Ga2SeS, sheet, uniaxially strained by +1% along a shortest lattice vector
functional: GGA-PBE
remark: doubtful
electron affinity χ: 3.96 eV

PdRu3 (Pm-3m, No. 221)
functional: GGA-PBEsol
DOS within ~0.2 eV of EF: 1.159 states/eV per atom
mean Fermi velocity ⟨vF⟩: 5.194 10⁵ m/s
Hill shear modulus: 178.1 GPa
Hill Young's modulus EH: 448.5 GPa
second-order elastic constant C11: 492.1 GPa
second-order elastic constant C12: 219.6 GPa

Mg2GeO4 (Fd-3m), +1% biaxial strain in the (110) plane
functional: rigid-ion Morse (force field)
volume per atom: 10.5 Å³ per atom
observed: unstrained Mg2GeO4 (Fd-3m): volume 10.01 Å³/atom (diffraction)

AlCl3 (aluminum trichloride) (C2/m, No. 12), under 4 GPa
functional: PBE+D3(BJ)
harmonic mean of the directional hole effective masses: 1.298 m_0

wurtzite AlSb (P63mc), +2.4% biaxial strain in the (11-20) plane
functional: GGA-PBE
remark: doubtful
total (electronic + ionic) dielectric constant: 13.8
observed: unstrained AlSb (F-43m): static permittivity 11 (300 K)

BaCo2Bi2O (P4/mmm, No. 123), -1.5% (001) biaxial strain
functional: GGA-PBEsol
DOS within ~0.2 eV of EF: 1.078 states/eV per atom
degree of spin polarisation around EF: -30.76 %
maximum local spin moment: 1.306 μ_B

Nb4VN5 (I4/mmm, No. 139)
functional: MACE-MPA-0 (machine-learned potential)
second-order elastic constant C44: 54.54 GPa
Poisson's ratio (Hill): 0.351
longitudinal wave velocity of the polycrystalline aggregate: 7.095 km s⁻¹
isotropic aggregate VS: 3.396 km s⁻¹
Debye temperature from elastic constants: 517.4 K

SiC (silicon carbide) (P-6m2, No. 187)
functional: GGA-PBE
D_calc: 3.643 g/cm³
average nearest-neighbor distance: 2.095 Å
a-axis lattice constant: 2.867 Å
c-axis length: 2.567 Å
minimum pair distance r_min around Si sites: 2.095 Å
observed: SiC (6H, P63mc): density 3.21 g/cm³

KIn2CSb (P4mm, No. 99)
functional: GGA-PBEsol
remark: doubtful
DOS within ~0.2 eV of EF: 0.287 states/eV per atom

A-lanthanum(III) oxide, +0.8% (0001) biaxial strain
functional: r²SCAN
a-axis lattice constant: 3.962 Å
c-axis length: 6.057 Å
D_calc: 6.569 g/cm³
average nearest-neighbor distance: 2.448 Å
shortest La–neighbor distance in the first coordination shell: 2.377 Å
longest La–neighbour distance in the first coordination sphere: 2.730 Å
observed: unstrained La2O3 (hexagonal, P-3m1): a = 3.937, c = 6.13 Å, density 6.51 g/cm³ (X-ray)

AgVAs2O7 (P-1, No. 2)
functional: PBE+U
maximum local spin moment: 1.900 μ_B

Mg4SeTe3 (P-4m2, No. 115)
functional: MS2
conduction-band effective mass: 0.25 m_0